With PBEsol, we obtain for ordered Ga0.25Sc0.25Al0.5N (Cm) a theoretical band gap of 1.91 eV.
With PET-MAD-S 1.6 (machine-learned potential), we obtain for Ge2 Ti2 V1 Zr1 (P-4m2) a highest zone-centre vibration of the computed cell of 313.6 cm⁻¹ and an energy of mixing from TiVGe and TiZrGe in the P4/nmm structure of 45.28 meV/atom.
Calculations on ordered HgS0.25Se0.75 (Pm) with r²SCAN+rVV10 yield a formation energy of -0.21 eV per atom.
Calculations on RbLuTe2 (R-3m) with LDA yield a theoretical band gap of 1.00 eV.
With HSE06, we obtain for Ge1 Rh4 Ti1 Zn2 (P4/mmm) a density of states within about 0.2 eV of the Fermi level of 0.204 states/eV per atom.
Calculations on Au1 Pd4 (I4/mmm) with PET-MAD-S 1.6 (machine-learned potential) yield a lowest optical phonon at the zone centre (negative if imaginary) of 95.04 cm⁻¹.
With r²SCAN+D3(BJ), we obtain for K2 O4 U1 (I4/mmm) a static dielectric constant of 11.5.
Calculations on Ta1 Zr2 (P6/mmm) with r²SCAN+SOC yield a density of states within about 0.2 eV of the Fermi level of 1.202 states/eV per atom.
Calculations on TiAl3-type TaNi3 with LDA (VWN) yield a density of states within about 0.2 eV of the Fermi level of 0.372 states/eV per atom and a mean Fermi velocity of 4.415 10⁵ m/s.
With PBEsol+DMFT, we obtain for Fe1 Ni6 Sb1 (Cmmm) a largest lasting moment of a d shell in the paramagnet of 2.586 μB and a largest instantaneous moment of a d shell of 2.788 μB.
Calculations on Ga1 Hf1 Ta1 Zn1 (I-4m2) with r²SCAN+SOC (remark: doubtful: it includes the strain energy of another functional's geometry) yield a formation energy of -0.23 eV per atom.
Calculations on TiMnIrNi (Pmmm) with PBEsol+SOC (remark: not the ground state) yield a density of states within about 0.2 eV of the Fermi level of 0.789 states/eV per atom, a largest spin moment on one atom of 3.148 μB and a largest orbital moment on one atom, in size of 0.040 μB.
With r²SCAN+D3(BJ), we obtain for Bi1 Br1 Ca1 S2 (C2/m) (remark: without LO-TO splitting) a highest zone-center phonon frequency of 306 cm⁻¹.
With PET-OMAD-S (machine-learned potential), we obtain for C1 Hf3 N2 (P-3m1) a volume of 11.7 Å³ per atom.
Calculations on Mg3BN3 (P4/mmm) (+2.4% uniaxial strain along [001], other dimensions held) with PET-OMat-S (machine-learned potential) yield an energy relative to the unstrained cell of 4.340 meV/atom and a uniaxial stress, positive in tension of 5.254 GPa.
Calculations on Cu3 Sn1 (Pm-3m) with PBEsol yield an electron-phonon coupling constant λ of 0.286 and an electrons' mean free path at 300 K of 15.29 nm.
With PBEsol, we obtain for In2B2PSbAs2 (Pm) (remark: doubtful: the k-mesh, or the interpolation on it, may be too coarse; without LO-TO splitting) a highest zone-center phonon frequency of 630 cm⁻¹.
Calculations on C1 Nb1 Ti1 (Cm) with r2SCAN (remark: doubtful: the cells may differ in a second way, such as a distortion that only some of them made, so their differences needn't come from the stated change) yield a highest zone-centre vibration of the computed cell of 654.6 cm⁻¹.
Calculations on Pt3 S2 Sn2 (R-3m) with PBEsol (remark: without LO-TO splitting) yield a highest zone-center phonon frequency of 387 cm⁻¹.
With r2SCAN, we obtain for A15 Ti3Ir ((001) biaxial strain, ε = +2.4%) a volume of 15.7 Å³ per atom. As measured, unstrained Ti3Ir (Pm-3n) has a volume of 15.71 Å³/atom (diffraction).
With rVV10, we obtain for NbMo2Se2Te4 (P3m1) (-1.5% biaxial strain in the (0001) plane) a volume of 25.3 Å³ per atom.
Calculations on C1 Sc1 Y1 (P2/m) (+2.4% strain along [010], no Poisson relaxation) with PBEsol yield a lowest optical phonon at the zone centre (negative if imaginary) of 126.4 cm⁻¹.
With HSE06, we obtain for V3S5Se (Cm) (remark: doubtful: it includes the strain energy of another functional's geometry) a formation energy of -0.91 eV per atom.
With r²SCAN+SOC, we obtain for SrIrAl4Si2 (P4/mmm) a volume of 18.5 Å³ per atom.